Simulation summary

| formula | symmetry | case | theory | remark | result | lab value |
|---|---|---|---|---|---|---|
| orthorhombic ordered Ge0.375Si0.625 | Amm2, orthorhombic | +4.5% isotropic strain within the (001) plane | GFN1-xTB (tight binding) | without LO-TO splitting | highest optical phonon frequency at Γ 392 cm^-1 | - |
| orthorhombic ordered Si0.5Sn0.5 | C222, orthorhombic | - | GFN1-xTB (tight binding) | - | mean atomic volume 19 Å³ per atom | - |
| monoclinic Sr4V2BiO9 | Cm, monoclinic | - | PBE+U | - | cell parameter a 5.467 Å; unit-cell edge length b 30.46 Å; lattice constant c 3.864 Å; angle between the a and c axes of the conventional cell 134.1 ° | - |
| cubic Na3OCl | Pm-3m, cubic | - | PET-OMAD-S (machine-learned potential) | - | mean atomic volume 18 Å³ per atom | volume 18.18 Å³/atom (diffraction) |
| orthorhombic NiW | Pmm2, orthorhombic | -0.5% isotropic strain within the (001) plane | PET-OMat-S (machine-learned potential) | - | mean atomic volume 13 Å³ per atom | - |
| CsCl-type ScCd | - | at p = 1 GPa | CHGNet 0.3.0 (machine-learned potential) | - | incompressibility 50 GPa | - |
| orthorhombic GeSi2O6 | C222, orthorhombic | under uniaxial strain of +1.6% in the [001] direction | PBE+D3(BJ) | - | E(ε) − E(0) 0.874 meV/atom; uniaxial tensile stress (negative in compression) 1.266 GPa | - |
| YNbCoAu | Amm2 | - | SevenNet-l3i5 (machine-learned potential) | - | formation enthalpy -0.2 eV atom⁻¹ | - |
| L12 AgPt3 | Pm-3m, cubic | under uniaxial strain of -3% in the [001] direction | GGA-PBEsol | - | calculated E_gap 0.0 eV | - |
| In2PSb | P4/mmm | - | r²SCAN | - | electronic DOS in a window of about ±0.2 eV centered on the Fermi energy 0.553 states/eV per atom; average electron speed at the Fermi level 7.378 10⁵ m/s | - |
| hexagonal tin(IV) oxide | P6_222, hexagonal | - | HSE | - | calculated E_gap 3.7 eV | SnO2 (rutile, P42/mnm): band gap 3.5 eV |
| hexagonal WAl5 | P6_322, hexagonal | - | WC | - | formation enthalpy -0.2 eV atom⁻¹ | - |
| Hf2Mo5N7 | C2/m | - | GGA-PBE | - | density 10.19 g/cm³; average distance from each atom to its closest neighbor 2.141 Å; cell parameter a 10.53 Å; unit-cell edge length b 2.994 Å; lattice constant c 9.890 Å; angle between the a and c axes of the conventional cell 102.5 ° | - |
| rhombohedral ordered In0.5Al0.25Ga0.25Sb0.25As0.75 | R3m, rhombohedral | - | GGA-PBE | - | density 4.936 g/cm³; average distance from each atom to its closest neighbor 2.564 Å; cell parameter a 4.312 Å; lattice constant c 42.17 Å; ⟨d⟩ from the Sb site to its 4 NNs 2.712 Å | - |
| hexagonal Ti3Co3GeSi2 | P-62m, hexagonal | +2% [1-100] uniaxial strain, lateral dimensions fixed | GGA-PBE | - | calculated E_gap 0.0 eV | - |
| orthorhombic ordered Hf0.5Ti0.5Si2 | Amm2, orthorhombic | under +3.6% shear between [010] and [100] | GGA-PBEsol | - | electronic DOS in a window of about ±0.2 eV centered on the Fermi energy 0.250 states/eV per atom | - |